formula  case  theory  mean lattice thermal conductivity at 300 K by the Boltzmann equation in r2SCAN [W/(m K)]  lattice thermal conductivity in its worst direction at 300 K by the Boltzmann equation in r2SCAN [W/(m K)]  ratio of the best direction's lattice thermal conductivity to the worst's at 300 K by the Boltzmann equation in r2SCAN  mean width of the phonons, as a share of their frequency, at 300 K by the Boltzmann equation in r2SCAN [%]  share of the lattice thermal conductivity that is tunnelling between modes at 300 K by the Boltzmann equation in r2SCAN [%]  measured
hafnon (HfSiO4)  temperature: 300  Boltzmann equation in r²SCAN  20.29  19.32  1.15  1.00  1.60  thermal conductivity = 11 W/(m K) (polycrystal, 295 K)